Q: What does DFT (LDA) give for rhombohedral GaBN₂ in R3m, no. 160?
A: The S-wave velocity of the polycrystalline material is 5.153 km s⁻¹ and the ΘD (elastic) is 838.0 K.

Task: estimate the DFT-PBEsol result for orthorhombic SnGe₂SiO₈ in Cmmm, no. 65.
Answer: S-wave velocity of the polycrystalline material 4.655 km s⁻¹ and ΘD (elastic) 723.1 K

Task: estimate the WC result for wurtzite BP.
Answer: S-wave velocity of the polycrystalline material 7.396 km s⁻¹ and ΘD (elastic) 1068 K
As measured, BP (F-43m) has a Debye temperature of 982 K.

Task: estimate the MEAM (force field) result for AlN.
Answer: S-wave velocity of the polycrystalline material 4.640 km s⁻¹ and ΘD (elastic) 712.1 K
When it is measured, the transverse speed of sound is 6333 m/s, or 6.333 km/s (wurtzite) and the Debye temperature is 1150 K (298 K).

Q: What does DFT-PBEsol give for monoclinic Al₄SnO₈ in C2/m, no. 12?
A: The S-wave velocity of the polycrystalline material is 4.524 km s⁻¹ and the ΘD (elastic) is 682.6 K.

Task: estimate the GFN1-xTB (tight binding) result for zincblende Si₀.₅Sn₀.₅.
Answer: S-wave velocity of the polycrystalline material 2.339 km s⁻¹ and ΘD (elastic) 258.9 K

Task: estimate the DFT-PBE result for SnTeO4 in Cmmm.
Answer: S-wave velocity of the polycrystalline material 3.222 km s⁻¹ and ΘD (elastic) 448.2 K

Q: What does DFT-PBE give for hexagonal FeSe in P63/mmc?
A: The S-wave velocity of the polycrystalline material is 2.282 km s⁻¹ and the ΘD (elastic) is 301.2 K.
In experiments on FeSe (P4/nmm), the Debye temperature is 223 K (in the orthorhombic phase below about 90 K, from the low-temperature heat capacity, on a single crystal).

Q: What does Stillinger-Weber (force field) give for monoclinic ordered Cd₀.₇₅Zn₀.₂₅Se in Pc, no. 7?
A: The S-wave velocity of the polycrystalline material is 2.354 km s⁻¹ and the ΘD (elastic) is 261.9 K.

Q: What does DFT-PBE give for rhombohedral GaAl₅N₆ in R3, no. 146?
A: The S-wave velocity of the polycrystalline material is 5.657 km s⁻¹ and the ΘD (elastic) is 844.8 K.

Task: estimate the DFT-PBE result for orthorhombic CsPbClI₂ in Pmmm, no. 47.
Answer: S-wave velocity of the polycrystalline material 0.928 km s⁻¹ and ΘD (elastic) 87.27 K

Task: estimate the rev-vdW-DF2 result for 2H-AlP.
Answer: S-wave velocity of the polycrystalline material 4.491 km s⁻¹ and ΘD (elastic) 540.7 K
In the lab, AlP (F-43m) shows a Debye temperature of 687 K (300 K).

Task: estimate the DFT (r2SCAN) result for In2AlSb3 in C2221.
Answer: S-wave velocity of the polycrystalline material 2.220 km s⁻¹ and ΘD (elastic) 229.1 K

Task: estimate the DFT (r2SCAN) result for orthorhombic NbMo in Cmmm, no. 65.
Answer: S-wave velocity of the polycrystalline material 2.734 km s⁻¹ and ΘD (elastic) 358.8 K
Measurements on Nb0.5Mo0.5 (alloy, bcc, Im-3m) find a Debye temperature of 380 K (calorimetric).

Q: What does DFT (LDA) give for hexagonal SnSe in P6₃/mmc, no. 194?
A: The S-wave velocity of the polycrystalline material is 1.982 km s⁻¹ and the ΘD (elastic) is 223.3 K.
As measured, SnSe (Pnma) has a transverse speed of sound of 1250 m/s (ultrasonic pulse echo). As measured, SnSe (orthorhombic distorted rock salt, Pnma) has a Debye temperature of 188 K (300 K).

Q: What does DFT-PBEsol give for fcc La in Fm3̄m, no. 225?
A: The S-wave velocity of the polycrystalline material is 1.560 km s⁻¹ and the ΘD (elastic) is 160.1 K.
Measurements on it find a Debye temperature of 139 K (β, A1). Measurements on La (P63/mmc) find a transverse speed of sound of 1.51 km/s.

Task: estimate the DFT-PBE result for tetragonal Ga₂AlP₃ in I4̄m2, no. 119.
Answer: S-wave velocity of the polycrystalline material 3.804 km s⁻¹ and ΘD (elastic) 456.2 K

Task: estimate the DFT-PBEsol result for Al8As7Sb in Pmm2.
Answer: S-wave velocity of the polycrystalline material 3.158 km s⁻¹ and ΘD (elastic) 364.4 K

Q: What does SevenNet-0 (machine-learned potential) give for KNaGa2O4 in P-1?
A: The S-wave velocity of the polycrystalline material is 3.236 km s⁻¹ and the ΘD (elastic) is 472.7 K.

Task: estimate the DFT (r2SCAN) result for orthorhombic NbAl in Cmmm, no. 65.
Answer: S-wave velocity of the polycrystalline material 3.536 km s⁻¹ and ΘD (elastic) 458.6 K

Task: estimate the DFT-PBE result for hexagonal RhCo in P6̄m2, no. 187.
Answer: S-wave velocity of the polycrystalline material 3.260 km s⁻¹ and ΘD (elastic) 462.0 K

Q: What does DFT (LDA) give for orthorhombic GeSSe in I2₁2₁2₁, no. 24 (remark: doubtful: it relaxed to a cell whose proportions differ from the given one's by over 8%)?
A: The S-wave velocity of the polycrystalline material is 1.947 km s⁻¹ and the ΘD (elastic) is 224.2 K.

Q: What does DFT-PBE give for Al2NP in P-4m2?
A: The S-wave velocity of the polycrystalline material is 4.827 km s⁻¹ and the ΘD (elastic) is 649.6 K.

Task: estimate the DFT-PBEsol result for orthorhombic ZrGeO₄ in Cmmm, no. 65.
Answer: S-wave velocity of the polycrystalline material 4.395 km s⁻¹ and ΘD (elastic) 654.1 K

Task: estimate the DFT-PBEsol result for trigonal InAl₂Sb₃ in P3m1, no. 156.
Answer: S-wave velocity of the polycrystalline material 2.327 km s⁻¹ and ΘD (elastic) 245.7 K

Q: What does DFT-PBEsol give for Ga2AsCl in Pmn21?
A: The S-wave velocity of the polycrystalline material is 1.604 km s⁻¹ and the ΘD (elastic) is 180.8 K.

Task: estimate the MACE-MPA-0+D3(BJ) (machine-learned potential) result for orthorhombic LuTaO₄ in Immm, no. 71.
Answer: S-wave velocity of the polycrystalline material 3.016 km s⁻¹ and ΘD (elastic) 429.5 K

Task: estimate the MS2 result for CsCl-type CsI in Pm-3m (remark: doubtful: the smearing may have much effect on the result).
Answer: S-wave velocity of the polycrystalline material 1.026 km s⁻¹ and ΘD (elastic) 93.45 K
Experimentally, it has a transverse speed of sound of 1.267 km/s (CsCl structure, polycrystal, derived from elastic constants and density, VRH average) and a Debye temperature of 126.2 K (CsCl structure, 0 K, from elastic constants, low-temperature limit).

Task: estimate the DFT-PBEsol result for trigonal ordered Sn₀.₁₂₅Si₀.₈₇₅C in P3m1, no. 156.
Answer: S-wave velocity of the polycrystalline material 6.463 km s⁻¹ and ΘD (elastic) 954.5 K

Task: estimate the DFT (LDA) result for tetragonal ordered Sn₀.₁Si₀.₄Ge₀.₅ in I4̄, no. 82.
Answer: S-wave velocity of the polycrystalline material 3.535 km s⁻¹ and ΘD (elastic) 416.9 K

Task: estimate the DFT (LDA) result for trigonal In₃GaAl₂P₆ in P3m1, no. 156.
Answer: S-wave velocity of the polycrystalline material 3.172 km s⁻¹ and ΘD (elastic) 373.5 K

Task: estimate the DFT-PBE result for orthorhombic Sn₂GeSiO₈ in Pmmm, no. 47.
Answer: S-wave velocity of the polycrystalline material 4.060 km s⁻¹ and ΘD (elastic) 609.0 K